Computed values

When WNbCSi [#25] is calculated with PET-MAD-S 1.6 (machine-learned potential), the isotropic shear modulus μ (Hill approximation) is 99.60 GPa, the Hill-averaged Young's modulus is 261.4 GPa, the isotropic Poisson ratio (VRH) is 0.312, the vL (polycrystal) is 6.147 km s⁻¹, the speed of sound (shear waves, polycrystal) is 3.210 km s⁻¹ and the ΘD (elastic) is 447.9 K.
We ran DFT (PBEsol) on Ba2CaRuSe6 [#87] and found that its formation enthalpy is -1.12 eV atom⁻¹.
When Ca4Se3Te [#139] is calculated with DFT (PBEsol), the formation enthalpy is -1.93 eV atom⁻¹.
We ran WC on TiWCrC3 [P3m1] (on the lattice of TiWTaC3) and found that its DOS within ~0.2 eV of EF is 0.401 states/eV per atom, its spin polarisation of the electronic states near the Fermi level is 12.89 % and its maximum local spin moment is 1.981 Bohr magnetons.
When Ru5Ni [#187] is calculated with r2SCAN meta-GGA, the V/N is 13.1 A^3/atom.
When HfMoGa [#74] is calculated with DFT (PBEsol), the B0 is 173 GPa.
We ran LDA (VWN) on Nb5Mo [Cmmm] (-2.4% uniaxial strain along [010]) and found that its computed energy gap is 0.00 eV.
We ran r2SCAN meta-GGA on W6PtAl [#200] (at the lattice parameters of Nb6PtAl) and found that its electron-phonon coupling parameter is 0.380 and its mean free path of electrons at 300 K is 4.164 nm.
We ran HSE06+BSE on Ge2N2O [#36] (under uniaxial strain of +2% in the [010] direction, other dimensions fixed) and found that its refractive index at 589 nm including excitonic effects is 2.107. Measurements on Ge2N2O (phase not stated) find a refractive index of 1.8 (film, GeO2 layer nitrided by long ammonia anneal).
When Cs2TiCl6 [#225] is calculated with DFT (PBEsol), the computed energy gap is 2.24 eV. In experiments on Cs2TiCl6 (Fm-3m), the optical gap is 2.54 eV (film, optical absorption onset).
We ran DFT (PBEsol) on Cr6O [#162] and found that its formation enthalpy is -0.14 eV atom⁻¹.
We ran SevenNet-0 (machine-learned potential) on Sc4Au6LiCu [#107] (remark: without LO-TO splitting) and found that its top zone-centre optical mode is 368 cm-1.
When rock-salt TiN [#225] (shear strain of +3.6% between the [001] and [110] directions) is calculated with r2SCAN-L, the DOS within ~0.2 eV of EF is 0.433 states/eV per atom, the ⟨vF⟩ is 6.770 10⁵ m/s, the energy relative to the unstrained structure is 6.677 meV/atom and the shear stress is 6.146 GPa.
We ran SevenNet-0 (machine-learned potential) on RbHgScF6 [#149] and found that its V/N is 20.2 A^3/atom.
When Zr2RuPd [Fm-3m] is calculated with WC, the V/N is 17.5 A^3/atom.
We ran DFT-LDA on black P [#64] (shear strain of +4.5% between the [100] and [001] directions) and found that its min. optical phonon freq. at Γ (imag. as negative) is 105.2 cm-1.
When Nb3MoRu2 [#123] is calculated with MACE-MPA-0 (machine-learned potential), the B0 is 227 GPa.
When NiCuGa2 [#119] is calculated with SCAN+rVV10, the formation enthalpy is -0.21 eV atom⁻¹.
We ran PBEsol+D3 on CaS3 [#41] and found that its me* is 0.61 mₑ.
We ran DD-r2SCANH+SOC on Rb2ZrCl2I4 [#12] and found that its computed energy gap is 4.02 eV.
When FrKCl2 [#166] is calculated with PET-MAD-S 1.6+D3(BJ) (machine-learned potential) (remark: without LO-TO splitting), the top zone-centre optical mode is 134 cm-1.
When BeCd2S2Se [Imm2] is calculated with PBEsol+D3(BJ), the formation enthalpy is -0.66 eV atom⁻¹.
We ran DFT-LDA on LiBa4B3N6 [#229] and found that its computed direct band gap is 2.405 eV.
When Fr2NbOF5 [#107] ([100] axis strained uniaxially by -4.5%) is calculated with r2SCAN meta-GGA, the min. optical phonon freq. at Γ (imag. as negative) is 38.57 cm-1, the average high-frequency dielectric constant is 2.250 and the polarization-averaged long-wavelength refractive index is 1.500.
When NbRhNi [#107] is calculated with PET-OMat-S (machine-learned potential), the elastic stiffness constant C11 is 219.8 GPa, the elastic stiffness constant C12 is 230.9 GPa, the elastic stiffness constant C13 is 148.8 GPa, the elastic stiffness constant C33 is 321.7 GPa and the elastic stiffness constant C44 is 72.13 GPa.
When MgZn3O4 [P-43m] (at 4 GPa) is calculated with DD-r2SCANH, the computed direct band gap is 3.965 eV. When Mg0.25Zn0.75O (alloy, wurtzite, P63mc) is measured, the band gap is 3.8 eV (film, 300 K, optical absorption).
When Ru4NiAl5 [#123] is calculated with DFT (PBEsol), the DOS within ~0.2 eV of EF is 0.634 states/eV per atom, the isotropic shear modulus μ (Hill approximation) is 109.1 GPa, the Hill-averaged Young's modulus is 278.7 GPa, the elastic stiffness constant C11 is 315.3 GPa, the elastic stiffness constant C12 is 157.6 GPa and the elastic stiffness constant C13 is 147.9 GPa.
When Ca2HgF6 [#71] (biaxial ε∥ = +2.4%, (001) plane) is calculated with DFT (PBEsol) (remark: without LO-TO splitting), the top zone-centre optical mode is 356 cm-1.
When PdAuSn4 [#123] is calculated with SCAN, the DOS within ~0.2 eV of EF is 0.343 states/eV per atom.
When SrSbAs [#156] is calculated with optB88-vdW, the formation enthalpy is -0.68 eV atom⁻¹.
When TaMn4Ru [#216] (biaxial ε∥ = -1%, (111) plane) is calculated with HISS, the V/N is 11.9 A^3/atom.
When Ba4SbTe2Cl [I4/mmm] is calculated with HSE12s+SOC, the computed energy gap is 0.98 eV.